First-principles data

We ran PBE on rutile vanadium(IV) oxide ((001)-plane biaxial strain: +1%, cell clamped out of plane) (remark: doubtful) and found that its calculated band-gap energy is 0.00 eV. Experimentally, unstrained VO2 (P21/c) has a band gap of 0.6 eV (298 K).
We ran MACE-MPA-0+D3(BJ) (machine-learned potential) on normal spinel magnesium gallium oxide and found that its average volume per atom is 10.5 Å³ per atom.
We ran PBEsol on cubic metallic lithium [Im-3m, No. 229] and found that its average volume per atom is 20.1 Å³ per atom. Experiment gives Li (Im-3m) a volume of 21.05 Å³/atom (20 K, diffraction).
We ran WC on C11b tungsten silicide (remark: without LO-TO splitting) and found that its highest phonon wavenumber at q = 0 (without LO–TO splitting) is 448 cm-1. As measured, WSi2 (I4/mmm) has a highest zone-centre phonon of 450 cm⁻¹ (film, Raman scattering).
We ran PET-OMat-S (machine-learned potential) on orthorhombic MoW [Cmmm, No. 65] (biaxial ε_∥ = +2%, (010) plane) (remark: without LO-TO splitting) and found that its highest phonon wavenumber at q = 0 (without LO–TO splitting) is 228 cm-1.
We ran PBE on a sheet of Sb2OTe2 (+0.75% biaxial strain in its plane) and found that its CBM effective mass is 0.83 m_e.
When hexagonal F2MoP2V [P-6m2, No. 187] is calculated with LDA+U, the total magnetic moment per atom is 0.02 μB per atom.
When tetragonal IrZr2 [I4/mcm, No. 140] (biaxial ε_∥ = +1%, (001) plane) is calculated with PET-MAD-S 1.6 (machine-learned potential), the strain-induced change in total energy is 3.745 meV/atom and the avg. in-plane stress (+ = tension) is 2.900 GPa.
We ran PBEsol on trigonal CMn4NSn2 [P-3m1, No. 164] and found that its average volume per atom is 12.1 Å³ per atom.
When trigonal Ge5Sn3 [P3m1, No. 156] (biaxial ε_∥ = -1%, (11-20) plane) is calculated with GFN1-xTB (tight binding), the average volume per atom is 27.0 Å³ per atom.
When double perovskite barium yttrium niobate (-3% uniaxial strain parallel to [111]) is calculated with MACE-MPA-0 (machine-learned potential) (remark: without LO-TO splitting), the highest phonon wavenumber at q = 0 (without LO–TO splitting) is 783 cm-1. In experiments on unstrained Ba2YNbO6 (Fm-3m), the highest zone-centre phonon is 806 cm⁻¹ (powder, Raman).
When orthorhombic BaILuO2 [Cmcm, No. 63] is calculated with SevenNet-0 (machine-learned potential), the average volume per atom is 25.6 Å³ per atom.
When orthorhombic Al3As3Ga2P2 [Imm2, No. 44] (biaxial ε_∥ = -3%, (100) plane) is calculated with revPBE, the calculated direct band gap is 1.312 eV.
When monoclinic NiO3Zn2 [Cm, No. 8] is calculated with rigid-ion Morse (force field) (remark: not the ground state), the incompressibility is 149 GPa.
We ran PBEsol on monoclinic Cd3Mg3S4Se2 [Cm, No. 8] (+3.38% shear deformation between [010] and [001]) and found that its reciprocal of the direction-averaged inverse hole effective mass is 0.484 m_e, its strain-induced change in total energy is 2.689 meV/atom and its shear stress is 1.301 GPa.
When monoclinic CdO7Si2Sn [C2, No. 5] (biaxial ε_∥ = +1.5%, (001) plane) is calculated with MACE-MPA-0 (machine-learned potential), the strain-induced change in total energy is 3.397 meV/atom and the avg. in-plane stress (+ = tension) is 2.925 GPa.